Calculated properties

cubic SrPb₃Po₄ (space group Pm3̄m) was studied in PET-MAD-S 1.6 (machine-learned potential), where its formation energy equals -0.65 eV/atom.

FeZr2Ga2 (space group P4/mbm) was studied in MS-PBEl, where its formation energy equals -0.50 eV/atom.

monoclinic W₄S₄Te₃Se (space group Cm) (uniaxial [010] strain of -1.6%) was studied in rev-vdW-DF2, where its energy relative to the unstrained cell equals 3.358 meV/atom and its uniaxial stress, positive in tension equals -3.184 GPa.

Within rev-vdW-DF2, rhombohedral AgCu₂Bi₄ (space group R3̄m) is found to have a theoretical band gap of 0.00 eV.

rhombohedral Ti₂V₃Rh (space group R3̄m) (in the Hf₂V₃Rh lattice) was studied in r2SCAN+D3(BJ)-ATM, where its density of states within about 0.2 eV of the Fermi level equals 0.572 states/eV per atom.

monoclinic Au₇In₂Ga₂ (space group C2/m) (-1.5% (001) biaxial strain) was studied in DFT (PBEsol), where its longest distance from Ga to its first shell of neighbours equals 2.706 Å and its strain normal to the (001) plane equals 2.518 %.

Within DFT (PBEsol), tetragonal BaO₂ (remark: doubtful) is found to have a lattice constant c of 6.802 Å and a shortest distance from Ba to another atom of 2.661 Å. As measured, BaO2 (I4/mmm) has a = 3.802, c = 6.779 Å (diffraction).

trigonal NbTi₂O₆ (space group P3̄1m) was studied in mBEEF, where its net magnetic moment equals 0.11 μB/atom.